| crystal | symmetry | system | theory | remark | average volume per atom [Å³ per atom] | lab value |
|---|---|---|---|---|---|---|
| tetragonal SrNi2As2 | I4/mmm | - | MACE-MPA-0 (machine-learned potential) | - | 17.9 | - |
| ZrS3 | P21/m | - | GFN1-xTB (tight binding) | doubtful: it relaxed to a cell whose proportions differ from the given one's by over 8% | 18.9 | - |
| monoclinic Al2SSe2 | Cc | (010) biaxial strain, ε = -2% | r²SCAN | - | 23.7 | - |
| trigonal dimagnesium silicate (Mg2SiO4) | P-3m1 | (0001) biaxial strain, ε = +1% | PET-OMAD-S (machine-learned potential) | - | 10.7 | unstrained Mg2SiO4 (Pnma): volume 10.37 Å³/atom (295 K, diffraction) |
| orthorhombic HfGeSi2O8 | Immm | - | GGA-PBEsol | - | 9.4 | - |
| rhombohedral Al4BAs3Sb2 | R3m | pressurized to 1 GPa | HSE | - | 23.3 | - |
| tetragonal Cs2KRbCa4Sb4 | I4mm | uniaxially strained by -1% along [100] | GGA-PBEsol | - | 40.2 | - |
| monoclinic Rb2BaCd2O4 | C2/m | - | r²SCAN | - | 21.2 | - |
| monoclinic In2C3N6 | C2/m | uniaxially strained by -1.5% along [100] | r²SCAN | - | 11.6 | - |
| tetragonal ScAl2N3 | I-4m2 | pressurized to 10 GPa | r²SCAN | - | 11.1 | - |
| cubic Rb3WS4 | I-43m | - | HSE | - | 32.9 | - |
| hexagonal nickel monoboride (NiB) | P63/mmc | - | r²SCAN | - | 8.4 | NiB (Cmcm): volume 8.02 Å³/atom (diffraction) |
| monoclinic ZnCdSSe | Cm | - | GGA-PBEsol | - | 23.5 | - |
| tetragonal Pd8Zn | I4/mmm | - | PET-MAD-S 1.6 (machine-learned potential) | - | 14.7 | - |
| alpha-AuO2F6 | - | pressurized to 1 GPa | vdW-DF-C09 | - | 12.1 | AuO2F6 (P-1) at ambient pressure: volume 13.27 Å³/atom (diffraction) |
| tetragonal NbVAu2 | P4/mmm | - | PET-OMat-S (machine-learned potential) | - | 16.7 | - |